IrO4W in Cmmm, under 5 GPa
functional: PBEsol
volume: 10.7 Å³/atom

wurtzite MgTe in P63mc, +1.5% biaxial strain in the (10-10) plane
functional: GW (G₀W₀@PBEsol)
calculated smallest direct gap: 3.349 eV
experiment: unstrained MgTe (β, wurtzite, P63mc): band gap = 3.49 eV (direct)

LiS2Sb in C2/c, biaxially strained by +0.5% in the (100) plane
functional: PBEsol
volume: 19.8 Å³/atom

CdS in P6_3mc
functional: Stillinger-Weber (force field)
volume: 24.8 Å³/atom
experiment: CdS (F-43m): volume = 24.81 Å³/atom (diffraction)

Ba4HfO12Ti2Zr in Amm2
functional: r2SCAN
remark: doubtful
hole mass (harmonic mean over directions): 1.357 m_e

Ag3CuCo2Sn2 in P-4m2
functional: vdW-DF-cx
remark: doubtful: it includes the strain energy of another functional's geometry
energy of formation: 0.19 eV/atom

chalcopyrite CuGaSe2, +1% uniaxial deformation along [110]
functional: MACE-MPA-0 (machine-learned potential)
remark: without LO-TO splitting
top optical phonon: 221 cm-1
experiment: unstrained CuGaSe2 (I-42d): highest zone-centre phonon = 257 cm⁻¹ (polarised infrared reflectivity)

Nb3S4Se4V in P-3m1, biaxially strained by +2% in the (0001) plane
functional: PBE+D3(BJ)
lattice constant a: 3.410 Å
lattice constant c: 23.28 Å
density: 5.482 g/cm³
mean distance to the nearest neighbour: 2.502 Å
shortest distance from Se to its first shell of neighbours: 2.496 Å
longest distance from Se to its first shell of neighbours: 2.600 Å